{"compound": "CuInGeS4", "space_group": "I-4", "method": "DFT-r2SCAN", "average volume per atom [Å³/atom]": 22.4}
{"compound": "calcium pyrovanadate", "space_group": "P-1", "method": "DFT-HSE06", "average volume per atom [Å³/atom]": 13.3}
{"compound": "Mg2Ni3Zn", "space_group": "R-3m", "method": "DFT-r2SCAN", "average volume per atom [Å³/atom]": 13.4}
{"compound": "Ta6Mo", "space_group": "C2/m", "method": "DFT-r2SCAN", "average volume per atom [Å³/atom]": 17.6}
{"compound": "CsErSe2", "space_group": "R-3m", "method": "r2SCAN+rVV10", "average volume per atom [Å³/atom]": 31.3}
{"compound": "Na5SiAs3", "space_group": "P21/c", "method": "DFT-HSE06", "average volume per atom [Å³/atom]": 22.9, "experiment": "volume = 23.03 Å³/atom (diffraction)"}
{"compound": "α-cesium monoantimonide", "method": "DFT-HSE06", "average volume per atom [Å³/atom]": 48.7, "experiment": "volume = 46.16 Å³/atom (diffraction)"}
{"compound": "NaSrZn3Si", "space_group": "Fmmm", "method": "r2SCAN+rVV10", "average volume per atom [Å³/atom]": 22.2}
{"compound": "Ra2MnS3", "space_group": "Pnma", "method": "r2SCAN+rVV10", "average volume per atom [Å³/atom]": 28.8}
{"compound": "SiTeS", "space_group": "C2/m", "method": "DFT-r2SCAN", "average volume per atom [Å³/atom]": 32.8}
{"compound": "LYBO", "space_group": "P21/c", "method": "DFT-r2SCAN", "average volume per atom [Å³/atom]": 9.8, "experiment": "volume = 9.85 Å³/atom (diffraction)"}
{"compound": "Ca2As", "space_group": "R-3m", "method": "rev-vdW-DF2", "average volume per atom [Å³/atom]": 35.2}
{"compound": "AgZnInTe3", "space_group": "C2221", "method": "r2SCAN+rVV10", "average volume per atom [Å³/atom]": 31.6}
{"compound": "PbGeS2", "space_group": "Pmc21", "method": "r2SCAN+rVV10", "average volume per atom [Å³/atom]": 23.1}
{"compound": "BaPd2Sn", "space_group": "Pmmn", "method": "r2SCAN+rVV10", "average volume per atom [Å³/atom]": 25.5}
{"compound": "Sr2CuGaO3S", "space_group": "P4/nmm", "method": "DFT-HSE06", "average volume per atom [Å³/atom]": 14.7}
{"compound": "germanous oxide", "space_group": "P212121", "method": "r2SCAN+rVV10", "average volume per atom [Å³/atom]": 14.8}
{"compound": "silicon monoselenide", "space_group": "Pnma", "method": "r2SCAN+rVV10", "average volume per atom [Å³/atom]": 24.5}
{"compound": "Hf2NbTe2", "space_group": "I4/mmm", "method": "r2SCAN+D4", "average volume per atom [Å³/atom]": 24.4}
{"compound": "Cu23Sn6", "space_group": "Fm-3m", "method": "DFT-r2SCAN", "average volume per atom [Å³/atom]": 14.1}
{"compound": "ZrMoN", "space_group": "P4/nmm", "method": "DFT-PBEsol", "average volume per atom [Å³/atom]": 13.2}
{"compound": "Co3O4", "space_group": "Fd-3m", "method": "DFT-r2SCAN", "average volume per atom [Å³/atom]": 9.3, "experiment": "volume = 9.37 Å³/atom (diffraction)"}
{"compound": "Mg2Pd3In3", "space_group": "R-3m", "method": "MS2", "average volume per atom [Å³/atom]": 19.8}
{"compound": "hafnium oxysulfide", "space_group": "P213", "method": "DFT-r2SCAN", "average volume per atom [Å³/atom]": 15.3}
{"compound": "CeCdIn", "space_group": "P-3m1", "method": "DFT-r2SCAN", "average volume per atom [Å³/atom]": 27.5}
{"compound": "1T-chromium ditelluride", "space_group": "P-3m1", "method": "r2SCAN+rVV10", "average volume per atom [Å³/atom]": 26.0}
{"compound": "SrNi3S3", "space_group": "P63/m", "method": "r2SCAN+rVV10", "average volume per atom [Å³/atom]": 16.5}
{"compound": "Bi2SnTe4", "space_group": "R-3m", "method": "HSE06+D3", "average volume per atom [Å³/atom]": 31.9}
{"compound": "KAgSe", "space_group": "P4/nmm", "method": "DFT-r2SCAN", "average volume per atom [Å³/atom]": 26.1, "experiment": "volume = 25.84 Å³/atom (diffraction)"}
{"compound": "Y3Au4Zn2", "space_group": "Imm2", "method": "DFT-r2SCAN", "average volume per atom [Å³/atom]": 20.9}
{"compound": "La3Pd5", "space_group": "Cmcm", "method": "DFT-r2SCAN", "average volume per atom [Å³/atom]": 22.1}
{"compound": "PbHo2O2", "space_group": "Cmcm", "method": "DFT-HSE06", "average volume per atom [Å³/atom]": 20.4}